First-principles data

Compound  Symmetry  Case  observed  Method  min. E_g^dir (G0W0, r2SCAN start) [eV]  Energy of the minimum direct gap above E_g in r²SCAN-based G₀W₀ [eV]
Mg6O8Si  #225  start: r²SCAN  -  G₀W₀@r2SCAN  8.47  0.02
sodium trihydroxozincate  #106  start: r²SCAN  -  G₀W₀@r2SCAN  6.81  0.08
scheelite-type strontium molybdate  #88  start: r²SCAN  -  G₀W₀@r2SCAN  6.23  0.00
Zn3MoN4 (zinc molybdenum nitride)  #31  start: r²SCAN  -  G₀W₀@r2SCAN  3.57  0.24
K3O7ScSi2  #194  start: r²SCAN  -  G₀W₀@r2SCAN  6.39  0.00
FeSi-type GeRu  -  start: r²SCAN  band gap 0.15 eV (B20 cubic, ceramic, electrical resistivity)  G₀W₀@r2SCAN  0.41  0.12
Ba2InSbO6  Fm-3m  start: r²SCAN  -  G₀W₀@r2SCAN  3.09  0.00
chalcopyrite silver aluminium telluride  -  start: r²SCAN  band gap 2.35 eV (chalcopyrite)  G₀W₀@r2SCAN  2.37  0.00
As2STe2  #166  start: r²SCAN  -  G₀W₀@r2SCAN  1.02  0.08
TeO3  R-3c  start: r²SCAN  -  G₀W₀@r2SCAN  2.96  0.05
magnesium orthotellurate  #148  start: r²SCAN  -  G₀W₀@r2SCAN  6.68  0.24